First-principles data

According to GGA-PBEsol, YFeCo (space group Imma, orthorhombic) has a mean atomic volume of 15.0 Å³ per atom.
At the rVV10 level, SbPOCl$_{8}$ (space group Pnma, orthorhombic) (at a pressure of 1.5 GPa) shows a mean atomic volume of 23.9 Å³ per atom. In the lab, SbPOCl8 (Pnma) at ambient pressure shows a volume of 26.86 Å³/atom (diffraction).
At the SevenNet-0 (machine-learned potential) level, IrNi$_{3}$ (space group C2/m, monoclinic) shows a mean atomic volume of 11.9 Å³ per atom.
At the GGA-PBEsol level, Ti$_{2}$Cu$_{3}$Ag$_{3}$ (space group Pmm2, orthorhombic) ((001)-plane biaxial strain: -1.2%) shows a mean atomic volume of 14.3 Å³ per atom.